hexagonal barium titanium oxide in P63/mmc, no. 194 by HSE06 -> computed bandgap 3.33 eV; vs expt.: BaTiO3 (P4mm): band gap 3.2 eV (undoped)
orthorhombic CaCdP2Sr in Cmc21, no. 36 by HSE06 -> computed bandgap 1.80 eV
orthorhombic RuSe36W17 in Amm2, no. 38 by HSE06+D3 -> computed bandgap 0.94 eV
alpha-elemental gallium by r²SCAN+rVV10 -> computed bandgap 0.00 eV; vs expt.: band gap 0 eV (a metal, no gap)
monoclinic C6NbZr5 in C2/m, no. 12 by r2SCAN -> computed bandgap 0.00 eV
orthorhombic CdK2Te2 in Ibam, no. 72 by DD-RSH-CAM with spin-orbit coupling -> computed bandgap 3.25 eV
monoclinic calcium monoaluminate in P21/m, no. 11 by DD-RSH-CAM -> computed bandgap 8.80 eV
orthorhombic Be2O7Rb2Si2 in Pnn2, no. 34 by an optimally tuned hybrid with spin-orbit coupling -> computed bandgap 8.39 eV
tetragonal Cd2InNaTe4 in I-42m, no. 121 by DD-r²SCANH with spin-orbit coupling -> computed bandgap 1.89 eV
La17Bi6InO36 in P1 by r²SCANh -> computed bandgap 3.79 eV
Ba15CrSn8Te24 in P1 by HSEsol -> computed bandgap 1.92 eV
huntite-type terbium gallium borate by HSE06 (remark: 4f levels left out) -> computed bandgap 6.74 eV
Co3In2 in R-3m by r2SCAN -> computed bandgap 0.00 eV
tetragonal BeO4Zn3 in I-42m, no. 121 by G0W0 with spin-orbit coupling -> computed bandgap 3.99 eV
monoclinic BePb7Sn8Te16 in Cm, no. 8 by HSEsol -> computed bandgap 0.23 eV
Rb3GaO3 in C2/m by r2SCAN -> computed bandgap 3.14 eV